Computed values

According to SevenNet-0 (machine-learned potential), TaNbP2 (space group Imm2) (+1.2% biaxial strain in the (010) plane) has a volume of 16.3 Å³ per atom.

At the SevenNet-l3i5 (machine-learned potential) level, cubic Cu$_{2}$Te shows a volume of 19.3 Å³ per atom.

At the PET-OMat-S (machine-learned potential) level, Fe$_{3}$Mn (space group C2/m, #12) (under uniaxial strain of +3% in the [001] direction) shows a volume of 11.1 Å³ per atom.

At the r²SCAN level, Hf3NbO8 (space group P-4m2) shows a volume of 10.8 Å³ per atom.

According to PBEsol, Al$_{4}$NiPtRu$_{2}$ (space group R$\bar{3}$m, #166) has a volume of 13.1 Å³ per atom.

At the PBEsol level, MoNb (space group Cmmm, #65) shows a volume of 16.2 Å³ per atom.

At the PET-OMAD-S (machine-learned potential) level, LiO$_{3}$Ta (space group Cmcm, #63) ((100) biaxial strain, ε = -2%) shows a volume of 13.5 Å³ per atom. Experiment gives unstrained LiO3Ta (R3c) a volume of 10.56 Å³/atom (diffraction).

At the r²SCAN level, NaAlSiO4 (space group P63) shows a volume of 13.8 Å³ per atom. Measurements on NaAlSiO4 (P32) find a volume of 13.44 Å³/atom (300 K, diffraction).